K₂CdGeSe₄ in I4̄2m; HSE06; theoretical E_g^dir 2.873 eV
AlSb (aluminum antimonide) in P4₂/mnm, -1.5% uniaxial strain along [110]; LDA; elastic strain energy 0.996 meV per atom; longitudinal stress in uniaxial tension (+) or compression (−) -0.695 GPa
BaSiN2 in I-42d, +2.4% biaxial strain in the (110) plane, other dimensions held; PBEsol; theoretical E_g^dir 2.461 eV [experiment: unstrained BaSiN2 (Cmce): band gap = 4.1 eV (powder, diffuse reflectance)]
MgMnNi₄Au₂N₂ in I4/mmm, -2% biaxial strain in the (100) plane; PBEsol (remark: not the ground state); net magnetization 0.3 μB/atom